DFT results

Hf$_{2}$SSe$_{3}$ in #31, sheet, 3 layers by LDA → theoretical bandgap 0.38 eV [experiment: bulk Hf2SSe3 (alloy, P-3m1): band gap 1.35 eV (300 K, optical absorption edge)]
Y2TeSe in P4mm by r2SCAN → theoretical bandgap 0.00 eV
SrMgAl4 in P6/mmm, (10-10) surface, 16.1 Å film by r2SCAN → theoretical bandgap 0.00 eV
Ti$_{2}$VMo$_{2}$ in #166, (0001) surface, 13.5 Å film by HSE06 → theoretical bandgap 0.00 eV
Mg3YSc3, (0001) film, about 13 Å thick (on the ordered crystal's own axes), with Cd for the outermost Mg by HSE06 → theoretical bandgap 0.00 eV
Sr$_{3}$CaZn$_{2}$ in #99, (110) surface, 5.4 Å film by PBEsol → theoretical bandgap 0.00 eV
TiPd$_{2}$Au$_{4}$ in #12, (100) surface, 13.5 Å film by PBEsol → theoretical bandgap 0.00 eV
Zr$_{2}$WSi$_{2}$ in #127 by MS-PBEl → theoretical bandgap 0.00 eV
Ba$_{6}$Mg$_{2}$In in #69, (110) surface, 11.2 Å film by HSE06 → theoretical bandgap 0.00 eV
MoPt$_{2}$Ag in #123, (110) surface, 5.9 Å film by HISS+SOC → theoretical bandgap 0.00 eV
Pt$_{2}$SnBi in #187, (11$\bar{2}$0) surface, 8.5 Å film by HSE06 → theoretical bandgap 0.00 eV
Au$_{3}$Ag$_{2}$ in #83, (110) surface, 9.0 Å film by HSE06 → theoretical bandgap 0.00 eV
Cr$_{2}$C in #166 by HSE03 → theoretical bandgap 0.00 eV
MgTi$_{2}$Ir$_{2}$, (101) film, about 11 Å thick (on the ordered crystal's own axes), with Ru for the outermost Ir by optB88-vdW → theoretical bandgap 0.00 eV
Ni7PdCu2Ag2 in P1 by r2SCAN → theoretical bandgap 0.00 eV
CoB in #141, (110) surface, 5.2 Å film by r2SCAN → theoretical bandgap 0.00 eV [experiment: bulk CoB (Pnma): band gap 0 eV (a metal, no gap)]
FrCdP in P4/nmm, (100) surface, 20.2 Å film by HSEsol+SOC → theoretical bandgap 0.64 eV
BiSbIn$_{6}$S$_{12}$ in #6 by GW (G₀W₀@r²SCAN) (remark: doubtful: the step to a band edge, which was taken from another method's bands, may not hold here) → theoretical bandgap 2.37 eV
Ni6Au2Sn9Pb3 in Pm by PBEsol → theoretical bandgap 0.00 eV
Mn$_{2}$Ga$_{2}$Sn in #164 by LDA → theoretical bandgap 0.00 eV
Ag$_{3}$GeTe$_{4}$ in #31 by HSE06 → theoretical bandgap 0.00 eV
Mn$_{2}$Ta$_{2}$O$_{7}$ in #12 by HSE12s (remark: not the ground state) → theoretical bandgap 4.45 eV
LiCaGaF6 in P312 by sX-LDA → theoretical bandgap 9.17 eV
Nb2RhAu2 in Immm, (010) surface, 8.0 Å film by HISS+SOC → theoretical bandgap 0.00 eV
TiMnRhCo in #216 by BEEF-vdW → theoretical bandgap 0.00 eV
Zr$_{2}$CoGa in #11, (010) surface, 11.3 Å film by HSE06 → theoretical bandgap 0.00 eV
LaNi$_{2}$Al$_{5}$ in #71, (010) surface, 10.5 Å film by HSE12s+SOC → theoretical bandgap 0.00 eV
trirutile-type MgBi$_{2}$O$_{6}$, (001) surface, 4.9 Å film by LAK → theoretical bandgap 1.14 eV [experiment: bulk MgBi2O6 (P42/mnm): optical gap 1.8 eV (diffuse reflectance)]
InCrBF$_{6}$ in #1 by PBEsol → theoretical bandgap 1.23 eV
ThSi2 in P6/mmm, (10-11) surface, 10.7 Å film by HISS → theoretical bandgap 0.00 eV [experiment: bulk ThSi2 (β, P6/mmm): band gap 0 eV (a metal, no gap)]
Mg$_{2}$HgS$_{3}$ in #43, (010) surface, 6.1 Å film by GW (G₀W₀@PBEsol) → theoretical bandgap 4.27 eV
Cd$_{4}$ZnTe$_{5}$ in #82, (100) surface, 15.2 Å film by r²SCAN+D4 → theoretical bandgap 1.23 eV [experiment: Cd0.8Zn0.2Te (alloy, F-43m): optical gap 1.57 eV (300 K, transmission cut-on energy, optical transmission)]